Simulation summary

alpha-magnesium antimonide, -2% [11-20] uniaxial strain | MACE-MPA-0 (machine-learned potential) | volume 26.8 Å³ per atom [observed: unstrained Mg3Sb2 (P-3m1): volume 26.18 Å³/atom (diffraction)]
rhombohedral aluminum carbide, -1.6% equibiaxial strain in (0001) | PET-OMat-S (machine-learned potential) (remark: without LO-TO splitting) | top optical phonon 822 cm⁻¹ [observed: Al4C3 (R-3m): highest zone-centre phonon 864 cm⁻¹ (the highest of six Raman-active modes, at room temperature, by Raman spectroscopy, on a powder)]
NiLiBC (#129), keeping the YNiBC lattice | DFT-PBEsol | density of states within about 0.2 eV of the Fermi level 0.698 states/eV per atom
Rb (Im-3m), -0.8% biaxial strain in the (001) plane | DFT-PBEsol (remark: doubtful: the k-mesh, or the interpolation on it, may be too coarse) | resistivity at 300 K 14.2 μΩ cm [observed: unstrained Rb (Im-3m): resistivity 12.5 μΩ cm (DC)]
zinc-blende magnesium selenide | HSE06@PBE | theoretical smallest direct gap 3.562 eV [observed: band gap 4.05 eV (zinc blende, 300 K)]
wurtzite gallium nitride (#186) | GW (G₀W₀@PBE) | theoretical smallest direct gap 3.120 eV [observed: band gap 3.4 eV (hexagonal)]
NiHfGe (#216), keeping the HfNiSn lattice | DFT (r2SCAN) | largest spin moment on one atom 0.000 μB
Al2TaRu (#139) | DFT-PBE | theoretical band gap 0.00 eV
ScYN2 (#156) | DFT-PBEsol (remark: without LO-TO splitting) | top optical phonon 547 cm⁻¹
WTa2N3 (#174) | DFT-PBEsol | bulk modulus 335 GPa
Zn2Ca3SrN4 (#38) | DFT-PBEsol | transverse speed of sound in a polycrystal 3.314 km/s | elastic Debye temperature 431.4 K
K2NaRhF6 (Fm-3m) | DFT (LDA) | mean electron mass 1.77 electron masses
cubic potassium tantalate, (001)-plane biaxial strain: -3.6%, cell clamped out of plane | WC (remark: doubtful) | hole mass (harmonic mean over directions) 1.387 m_e
berndtite (tin disulfide) (#164), -3% equibiaxial strain in (0001) | PBEsol on HSE06 bands + spin-orbit coupling | electron mobility at 300 K (mean over directions) 75.61 cm²/(V s) | electron mobility at 300 K (in the strained plane, on average) 85.01 cm²/(V s) | electron mobility at 300 K (normal to the strained plane) 56.83 cm²/(V s) | hole mobility at 300 K (mean over directions) 36.17 cm²/(V s) | hole mobility at 300 K (in the strained plane, on average) 48.55 cm²/(V s) | hole mobility at 300 K (normal to the strained plane) 11.43 cm²/(V s) [observed: unstrained SnS2 (P-3m1): electron mobility 50 cm²/(V s) (single crystal)]
2H-silicon carbide (#186) | DFT-PBE | volume 10.5 Å³ per atom [observed: volume 10.34 Å³/atom (diffraction)]
Ge2SiC (#115), +3% equibiaxial strain in (001) | DFT (r2SCAN) | density of states within about 0.2 eV of the Fermi level 0.039 states/eV per atom | energy relative to the unstrained cell 18.61 meV/atom | mean in-plane stress, positive in tension 5.891 GPa
AlSrSiH (#156), -2.25% equibiaxial strain in (0001) | DFT-PBEsol | volume 17.8 Å³ per atom
alpha-diplatinum silicide | DFT (r2SCAN) | resistivity times mean free path, ρλ (in the basal plane) 17.14 10⁻¹⁶ Ω m² | resistivity times mean free path, ρλ (along c) 6.291 10⁻¹⁶ Ω m²
W2TiCN2 (#187) | DFT-PBEsol | lowest optical phonon at the zone centre (negative if imaginary) 147.4 cm⁻¹ | resistivity from phonons at 300 K (in the basal plane) 16.51 μΩ cm | resistivity from phonons at 300 K (along c) 74.38 μΩ cm | electron-phonon coupling constant λ 0.132 | electrons' mean free path at 300 K 13.38 nm
CdZn2S3 (P3m1) | DFT-PBEsol | energy of formation -0.72 eV per atom
platinum (#225) | DFT (r2SCAN) | volume 15.3 Å³ per atom [observed: volume 15.09 Å³/atom (diffraction)]
antifluorite rubidium sulfide, under 8 GPa | DFT (LDA) (remark: without LO-TO splitting) | top optical phonon 241 cm⁻¹
half-Heusler BiCoZr | GW (G₀W₀@PBE) | theoretical band gap 1.19 eV
cubic BAs (F-43m), +1.2% biaxial strain in the (001) plane | DFT-PBEsol | mean electron mass 0.30 electron masses